Calculated properties

1. CoCN2 in P63/mmc, -2% biaxial strain in the (0001) plane: r2SCAN cell parameter a 2.928 angstrom, c lattice constant 9.232 angstrom, density 4.794 g cm⁻³, average nearest-neighbor distance 1.425 angstrom, shortest Co nearest-neighbour distance 2.004 angstrom, maximum distance from Co to its first-shell neighbors 2.004 angstrom
2. B2NAs in P-4m2, at 2.5 GPa: GW (G0W0 from r2SCAN) calculated smallest direct gap 0.836 eV
3. ordered Hf0.5Zr0.5O2 in P-4m2, +4.5% [001]/[110] shear strain: HSE06+BSE Eb (lowest direct exciton) 0.437 eV, lowest dipole-allowed exciton energy 5.661 eV, n(589 nm) with excitonic effects 2.301
4. ordered WS1.5Te0.5 in Imm2: r2SCAN+rVV10 hole conductivity effective mass (directional harmonic mean) 1.550 m₀
5. BePb2SSe2 in P-3m1: PET-OMAD-S (machine-learned potential) c11 55.04 GPa, c12 75.71 GPa, c13 48.23 GPa, c33 119.2 GPa, c44 30.87 GPa
6. Li2IrSb in F-43m: WC c44 67.45 GPa, Poisson's ratio (Voigt–Reuss–Hill average) 0.344
7. TiSi3C4 in R3m: GFN1-xTB (tight binding) compression modulus 191 GPa
8. monoclinic Cu2SiS3, +3% biaxial strain in (001), no Poisson relaxation: r2SCAN lowest optical phonon frequency at Γ (imaginary shown as negative) 59.57 cm-1, relative permittivity εr (electronic contribution, averaged over directions) 7.774, directionally averaged long-wavelength refractive index 2.788
9. K2HgSnSe4 in I-42m, (001) biaxial strain, ε = -3%: HSE06 lowest optical phonon frequency at Γ (imaginary shown as negative) 40.47 cm-1
10. ScGe2SbSe2S3 in Cm: HSE06 frequency of the highest optical mode at Γ in the computed cell 318.9 cm-1
11. CdZn3Se3Te in Cm, -3% uniaxial strain along [001]: r2SCAN lowest optical phonon frequency at Γ (imaginary shown as negative) 32.42 cm-1
12. Ga6N5As in P31m: r2SCAN+D3(BJ) hole conductivity effective mass (directional harmonic mean) 0.403 m₀
13. B2 RuZr: PBEsol+DMFT long-time d-shell moment in the paramagnet (maximum over sites) 0.000 Bohr magnetons, maximum equal-time d-shell moment 1.470 Bohr magnetons, quasi-particle mass in units of the bare band mass 1.066
14. KBTiO4 in I-4: PET-OMat-S (machine-learned potential) atomic volume 15.2 Å³ per atom
15. Mn4Pd4BiSb3 in P-43m: PBEsol lowest optical phonon frequency at Γ (imaginary shown as negative) 72.19 cm-1
16. Cs2NiO2 in I4/mmm: PBEsol magnetic moment per atom 0.40 μB per atom
17. MoCr5 in C2/m: r2SCAN E_f 0.28 eV atom⁻¹
18. Sr2AgO2Br in R-3m: r2SCAN+D4 (remark: doubtful: it includes the strain energy of another functional's geometry) E_f -2.24 eV atom⁻¹
19. zinc-blende InP in F-43m: GLLB-SC calculated band-gap energy 1.38 eV; vs expt.: band gap = 1.42 eV (zincblende, 0 K)
20. 2H-SiC in P6_3mc, uniaxial strain ε = +1.6% along [1-100]: PBEsol (remark: doubtful: two programs disagree under PBEsol) c-axis lattice thermal conductivity at 300 K 398.8 W/(m K); vs expt.: unstrained SiC (6H, P63mc): thermal conductivity = 273 W/(m K) (single crystal, along c, 300 K, semi-insulating)
21. ordered Cs0.5K1.5AuP in Pm: TASK (remark: doubtful) hole conductivity effective mass (directional harmonic mean) 2.526 m₀
22. Co4Ni5 in I4/mmm: EAM (force field) c44 113.7 GPa, Poisson's ratio (Voigt–Reuss–Hill average) 0.316, isotropic aggregate VP 5.610 km s⁻¹, transverse elastic wave velocity in the polycrystal 2.910 km s⁻¹, elastic-constant Debye temperature TD 435.8 K
23. ordered In0.125Ga0.875As in R3m: PBEsol atomic volume 23.3 Å³ per atom
24. SiO2 in Ibam, (010) biaxial strain, ε = -3.6%: PBEsol low-frequency dielectric constant 4.7; vs expt.: unstrained SiO2 (amorphous, vitreous silica): static permittivity = 3.8 (293 K)
25. GaBiO4 in Cmmm: HLE17 calculated band-gap energy 0.00 eV
26. ordered Al0.75Ga0.25Se2 in P1: rVV10 E_f -0.55 eV atom⁻¹
27. CoPt3 in C2/m, +3.6% biaxial strain in the (001) plane: PET-OMat-S (machine-learned potential) (remark: without LO-TO splitting) highest phonon wavenumber at q = 0 (without LO–TO splitting) 190 cm-1
28. ScRhCuAu in Pmmm, in the ScRhPtAu lattice: PBEsol e-ph coupling constant 0.098, conduction-electron mean free path at 300 K 32.82 nm
29. Y4NS3 in I4/mmm: HSE06 E_f -2.02 eV atom⁻¹
30. NaMgAs in P-6m2: MN12-SX calculated band-gap energy 0.90 eV
31. PbSn5Se6 in C2/m: r2SCAN atomic volume 27.6 Å³ per atom
32. Au in Fm-3m, (111) biaxial strain, ε = -1.5%: PBEsol atomic volume 16.8 Å³ per atom; vs expt.: unstrained Au (Fm-3m): volume = 16.96 Å³/atom (diffraction)